Cd2HgZnSe4 in Cm, +1.6% biaxial strain in the (001) plane, other dimensions held / PBEsol / strain energy Es: 4.950 meV/atom / average in-plane stress (σxx + σyy)/2 (tensile > 0): 1.790 GPa
tellurium in Fmmm / LDA / D(E) averaged from about 0.4 eV below to about 0.4 eV above EF: 0.694 states/eV per atom
MgZnGa₄O₈ in F4̄3m / PBEsol / mean electronic dielectric constant ε∞: 3.936 / direction-averaged lattice contribution to the thermal conductivity at room temperature: 20.72 W m⁻¹ K⁻¹ / average lattice thermal conductivity of the isotopically pure crystal at room temperature: 20.99 W m⁻¹ K⁻¹ / directionally averaged long-wavelength refractive index: 1.984 / birefringence Δn (ne − no): 0.000; vs measured: Zn0.5Mg0.5Ga2O4 (alloy, spinel, Fd-3m): thermal conductivity 10.34 W/(m K) (single crystal, 298 K), refractive index 1.935 (single crystal, at 800 nm, ellipsometry)
Zr₂Pt₂AlSb in I4̄2d, keeping the Zr₂Ni₂AlSb lattice / HSE06 / calculated bandgap: 1.66 eV
Y₂ScInN₄ in Cmmm, (001) in-plane biaxial strain of +2.4% / r2SCAN / largest N–ligand distance in the first coordination shell: 2.571 Å / lattice strain perpendicular to the (001) planes: -1.106 %
KTlBa2Br6 in R3, on the lattice of KTlPb2Br6 / HSE06 / calculated lowest direct band-gap energy E_dir: 5.034 eV
Hf2ZrS4Te2 in P3m1, at 4 GPa / r2SCAN+D3(BJ) / a: 3.668 Å / c lattice constant: 17.65 Å / theoretical density: 6.716 g/cm^3 / mean nearest-neighbour distance: 2.597 Å / shortest S–neighbor distance in the first coordination shell: 2.500 Å / largest S–ligand distance in the first coordination shell: 2.543 Å
NiAu₂ in I4/mmm / HSE06 / incompressibility: 160 GPa
Sn₇Ge₃PbSi in P3m1, under 3 GPa pressure / PBEsol (remark: without LO-TO splitting) / highest Γ-point phonon frequency: 327 1/cm
NbAgCu₄ in F4̄3m, keeping the NbRuCu₄ lattice / r2SCAN / mean nearest-neighbour distance: 2.510 Å / average distance from the Ag site to its 16 nearest neighbors: 2.814 Å
LiRhSe₂ in P3̄m1 / PBEsol (remark: doubtful) / ε(0): 25.7
ZrSn2 in Cmcm / PBEsol / wavenumber of the lowest-lying optical phonon at the Brillouin zone centre (negative if imaginary): 72.82 1/cm
Zn3SeTe2 in P63mc / HSE06 / calculated lowest direct band-gap energy E_dir: 1.556 eV / direction-averaged hole mass mh (harmonic mean): 0.290 m0
TiTa₂V₃N₆ in P3m1 / PBEsol / incompressibility: 338 GPa
Sr₂Cu₃Ge in R3̄m / PBEsol / wavenumber of the lowest-lying optical phonon at the Brillouin zone centre (negative if imaginary): 62.31 1/cm
VNb₂CN₂ in I4/mmm / HSE06 / cell volume per atom: 10.2 Å³/atom
Ti₃NbC₃N in Amm2 / r2SCAN / λ: 0.539 / conduction-electron mean free path at room temperature: 5.813 nm
Ga5P3Sb2 in R3m / PBEsol (remark: without LO-TO splitting) / highest Γ-point phonon frequency: 354 1/cm
Au₂ZnSnTe₄ in I4̄2m, keeping the Ag₂ZnSnTe₄ lattice / PBEsol / D(E) averaged from about 0.2 eV below to about 0.2 eV above EF: 0.203 states/eV per atom
Cd₂Zr₃O₈ in C2/m / r2SCAN / ε(0): 18.1
Zn₂SnSiSb₂P₂ in P1 / PET-MAD-S 1.6 (machine-learned potential) / incompressibility: 60 GPa
GaAl₃As₃Sb in Amm2 / LAK / average electron effective mass: 0.10 m0
SnGe₅C₂ in R3m / AM05+SOC / D(E) averaged from about 0.2 eV below to about 0.2 eV above EF: 0.076 states/eV per atom
InGaBAlP₄ in Pm, ε_[001] = -3.6%, uniaxial / RS-DDH / calculated bandgap: 1.16 eV
LaBi₂O₄Br in P4/mmm, ε_[100] = +0.8%, uniaxial / r2SCAN / calculated bandgap: 1.56 eV
Cd2Zn2SSe3 in Amm2 / HSE06 / cell volume per atom: 25.1 Å³/atom
Pb₂SiGe₅ in Cm / PBEsol / calculated bandgap: 0.00 eV
Ag2TaNb5O16 in P1 / PBEsol / ε(0): 31.9
BaSr4N2Te2 in C2/m / r2SCAN (remark: doubtful) / direction-averaged hole mass mh (harmonic mean): 1.890 m0
Zr₄Cu in I4/mmm / PBEsol / out-of-plane (c-axis) ρλ product: 26.58 10⁻¹⁶ Ω m² / VRH Poisson's ratio: 0.328 / polycrystalline P-wave velocity: 4.801 km s⁻¹ / speed of sound (shear waves, polycrystal): 2.429 km s⁻¹ / θD^el: 298.7 K
Ag₂BiGaSe₄ in I4̄ / r2SCAN / wavenumber of the lowest-lying optical phonon at the Brillouin zone centre (negative if imaginary): 14.48 1/cm
tin monoxide in Pca2₁ / rVV10 / cell volume per atom: 20.2 Å³/atom; vs measured: SnO (P4/nmm): volume 18.13 Å³/atom (296 K, diffraction)